DFT (PBEsol) predicts that the (100) surface of GeSiO4 [P-421m] (6.5 Å film) has an ionization potential (IP) of 8.55 eV.
PW91 predicts that YAl2InN4 [Cmmm] has an E<sub>f</sub> of -0.88 eV/atom.
PET-MAD-S 1.6 (machine-learned potential) gives the (100) surface of BaSrF4 [Pmn21] (4.0 Å film) a surface energy of 0.48 J m⁻².
r2SCAN meta-GGA gives V<sub>Ti</sub>[0] in rhombohedral TiNbC<sub>2</sub> [R-3m] (28 atoms/cell) a density of states N(E) averaged over approximately E<sub>F</sub> ± 0.4 eV of 0.235 states/eV per atom.
DFT-LDA gives the (010) surface of monoclinic Ga<sub>2</sub>Al<sub>3</sub>P<sub>5</sub> [Cm] (3.9 Å thick layer) an ionization potential (IP) of 6.07 eV.
As measured, Ca2N (R-3m) has a work function of 3.5 eV (photoemission). DFT (PBEsol) gives the (11-20) surface of rhombohedral Ca<sub>2</sub>N [R-3m] (10.7 Å thick layer) a work function of 2.36 eV.
r2SCAN meta-GGA predicts that C15 MgCu<sub>2</sub> has a density of states N(E) averaged over approximately E<sub>F</sub> ± 0.4 eV of 0.362 states/eV per atom.
rev-vdW-DF2 predicts that a nanosheet of monoclinic SnPtS<sub>2</sub>Se<sub>2</sub> [P2/m] (2 ML) has an ionization potential (IP) of 5.98 eV.